Calculated properties

rhodium aluminide in Pm3̄m, (211) surface plane | optB88-vdW//rev-vdW-DF2 (remark: not checked against measurements) | workfunction: 4.65 eV
nickel disilicide, (021) surface plane, fluorite structure, unreconstructed, terrace ending in a whole Si-Ni-Si layer, vicinal to (111), third lowest-energy edge termination in PBEsol at midway chemical potentials, whose least coordinated atom is Si with 4 neighbours, stoichiometric | r²SCAN+rVV10 on rescaled PBEsol geometries (remark: not checked against measurements) | workfunction: 5.01 eV
nickel monosilicide in Pnma, (110) surface plane, outer planes as cut: Ni2/Si/Si/Ni at depths of 0.0/0.5/0.9/1.4 Å, axes: 5.2 × 3.4 × 5.6 Å | rev-vdW-DF2 (remark: not checked against measurements) | workfunction: 4.73 eV; vs experiment: NiSi (Pnma): work function = 4.84 eV
Co(0001) surface alloy with 25 at.% Mn in the outermost layer | r²SCAN+rVV10 (remark: the added element's arrangement is assumed) | workfunction: 4.47 eV
platinum silicide in Pnma, (011) surface plane, outer planes as cut: Si2/Si2/Pt2/Pt2 at depths of 0.0/1.0/1.9/2.2 Å, axes: 5.7 × 3.6 × 6.0 Å | rev-vdW-DF2 (remark: not checked against measurements; the surface reconstructs far from this termination) | workfunction: 4.43 eV; vs experiment: PtSi (Pnma): work function = 4.97 eV
Cu(111) with a quarter monolayer of O | RPBE (remark: the added element's arrangement is assumed) | workfunction: 5.54 eV
PdAl in P213, (201) surface, outer planes as cut: Pd/Pd/Pd/Pd at depths of 0.0/0.2/0.6/0.8 Å | rev-vdW-DF2 (remark: not checked against measurements) | workfunction: 4.57 eV
AlMo₃ in Pm3̄n, (100) surface plane, outer planes as cut: Mo/AlMo2/Mo/AlMo2 at depths of 0.0/1.2/2.5/3.7 Å | RPBE//rev-vdW-DF2 (remark: not checked against measurements) | workfunction: 3.94 eV
titanium disilicide in Fddd, (113) surface plane, outer planes as cut: Si/Si/Si/Ti at depths of 0.0/0.2/0.8/1.0 Å, axes: 4.8 × 8.3 × 8.5 Å | RPBE//rev-vdW-DF2 (remark: not checked against measurements) | workfunction: 4.59 eV; vs experiment: TiSi2 (Fddd): work function = 3.95 eV
Rh₂Si in Pnma, (111) surface plane, outer planes as cut: Rh/Si/Si/Rh at depths of 0.0/0.6/0.8/0.9 Å, axes: 5.5 × 3.9 × 7.4 Å | optB88-vdW//rev-vdW-DF2 (remark: not checked against measurements) | workfunction: 4.70 eV
Ru(0001) with Cu in a quarter of its top layer | r²SCAN+rVV10 (remark: the slab's magnetism may be an artefact; the added element's arrangement is assumed) | workfunction: 5.00 eV
ZrSi2 in Cmcm, (131) surface, outer planes as cut: Si2/ZrSi/Si/Zr at depths of 0.0/0.2/2.1/2.2 Å, axes: 3.7 × 14.8 × 3.7 Å | rev-vdW-DF2 (remark: not checked against measurements) | workfunction: 4.34 eV; vs experiment: ZrSi2 (Cmcm): work function = 3.9 eV (approximate mid-value of reported values)
iridium monosilicide in Pnma, (201) surface plane, outer planes as cut: Si/Si/Ir/IrSi at depths of 0.0/0.4/0.7/0.9 Å, axes: 5.6 × 3.3 × 6.3 Å | RPBE//rev-vdW-DF2 (remark: not checked against measurements) | workfunction: 4.62 eV; vs experiment: IrSi (Pnma): work function = 5.08 eV (photoemission in UHV)
molybdenum disilicide, (4 3 1̄)-oriented surface, C11b structure, unreconstructed, vicinal to (110), second lowest-energy edge termination in PBEsol at midway chemical potentials, whose least coordinated atom is Si with 5 neighbours, with 1 more Si atom per period than the crystal and its terraces would have | RPBE on rescaled PBEsol geometries (remark: not checked against measurements) | workfunction: 4.40 eV
W(110) with Mo in a quarter of its top layer | RPBE (remark: the added element's arrangement is assumed) | workfunction: 4.59 eV
tungsten disilicide in I4/mmm, (001) surface plane, outer planes as cut: Si/Si/W/Si at depths of 0.0/1.3/2.6/3.9 Å, axes: 3.2 × 3.2 × 7.9 Å | RPBE//rev-vdW-DF2 (remark: not checked against measurements) | workfunction: 5.08 eV; vs experiment: WSi2 (I4/mmm): work function = 4.7 eV (approximate mid-value of reported values)